MoCo5RhGa [Pmmm] was studied in LDA, where its theoretical band gap equals 0.00 eV.
Within HSE06, Sr2CuIn3 [Cm] (on the lattice of Sr2AuIn3) is found to have a theoretical band gap of 0.00 eV.
Within HSE06, Li2SiSSe2 [Cmc21] is found to have a theoretical band gap of 3.34 eV.
Within r2SCANh+SOC, Sr4TeSe3 [Pmmm] is found to have a theoretical band gap of 2.75 eV.
Al2ZrO5 [Cmcm, no. 63] (+1% (001) biaxial strain, out-of-plane dimension fixed) was studied in HSE06, where its theoretical band gap equals 6.43 eV.
Within HSE06, Sr2AsBr [R-3m, no. 166] is found to have a theoretical band gap of 2.07 eV.
Au2ZnSiO4 [I-4, no. 82] was studied in HSE06 (remark: doubtful), where its theoretical band gap equals 0.48 eV.
Sr2ZnCd3Al2Si2 [C2, no. 5] was studied in HSE06, where its theoretical band gap equals 0.00 eV.
Cu2SnTe3 [Cm] was studied in HSE06 (remark: doubtful), where its theoretical band gap equals 0.29 eV.
As measured, Sb2SSe2 (alloy, Pnma) has a band gap of 1.25 eV (nanostructure, optical absorption). Sb2SSe2 [C2/m, no. 12] was studied in HSE06+D3(BJ) (remark: doubtful: the gap is so narrow that the bands may be crossed or inverted), where its theoretical band gap equals 0.02 eV.
BaSrSnGe [Amm2] was studied in LDA (VWN), where its theoretical band gap equals 0.00 eV.
Within TPSS, MgZn4S3Te2 [Imm2, no. 44] is found to have a theoretical band gap of 1.17 eV.
Ba2Cu2MnO2Se2 [I4/mmm, no. 139] was studied in HSE06 (remark: doubtful), where its theoretical band gap equals 0.56 eV.
BaSiF6 [Fm-3m] (+4.5% biaxial strain in the (001) plane) was studied in LDA, where its theoretical band gap equals 6.32 eV.
Within HSE06, Ga3Al2P3Sb2 [Imm2, no. 44] (biaxially strained by -1% in the (001) plane) is found to have a theoretical band gap of 0.94 eV.
VRuRhZn [F-43m, no. 216] was studied in HSE06 (remark: doubtful), where its theoretical band gap equals 0.23 eV.
In experiments on unstrained GeSe2 (amorphous), the optical gap is 2.2 eV (optical absorption). Within HSE06, germanium diselenide [I-42d, no. 122] (biaxially strained by +3% in the (110) plane) is found to have a theoretical band gap of 2.68 eV.
LaAuS2 [P21/m, no. 11] ([100] axis strained uniaxially by +2.4%) was studied in PBEsol, where its theoretical band gap equals 1.38 eV.
La2NiSn3 [Pmm2, no. 25] was studied in PBEsol, where its theoretical band gap equals 0.00 eV.
InAgZn [P-6m2, no. 187] was studied in r²SCAN, where its theoretical band gap equals 0.00 eV.
Within HSE06, MgZn3Zr4Rh4 [I4mm, no. 107] ([001] axis strained uniaxially by -1.6%) is found to have a theoretical band gap of 0.00 eV.
In the lab, Al0.5In0.5P (alloy, F-43m) shows a smallest direct gap of 2.69 eV (film, 5 K). InAlP2 [P-4m2, no. 115] (biaxially strained by -1.5% in the (100) plane) was studied in r2SCANh, where its theoretical band gap equals 2.06 eV.
CaSnPb3S5 [Imm2, no. 44] was studied in HSE06, where its theoretical band gap equals 1.03 eV.
Within rSCAN, GaAlTe3 [Cmc21, no. 36] is found to have a theoretical band gap of 1.07 eV.
MoIr5Al4 [P4/mmm, no. 123] was studied in HSE12+SOC, where its theoretical band gap equals 0.00 eV.
Sn2Pt2S2Te5Se [Cm, no. 8] was studied in HSE06, where its theoretical band gap equals 0.00 eV.
MgSc2SnO6 [R3] was studied in DD-r2SCANH, where its theoretical band gap equals 6.75 eV.
Ba2CoGa [R3m] (on the lattice of Ba2PtGa) was studied in r²SCAN, where its theoretical band gap equals 0.00 eV.
ditungsten nitride [P63/mmc, no. 194] was studied in BLYP, where its theoretical band gap equals 0.00 eV.
Within PBEsol, Sc2CoIn [Cmmm, no. 65] is found to have a theoretical band gap of 0.00 eV.
Within mBJ, InGa2Sb3 [Imm2, no. 44] is found to have a theoretical band gap of 0.52 eV.
CaRuCdH6 [Cm, no. 8] (using the BaRuCdH6 cell parameters) was studied in r²SCAN, where its theoretical band gap equals 1.78 eV.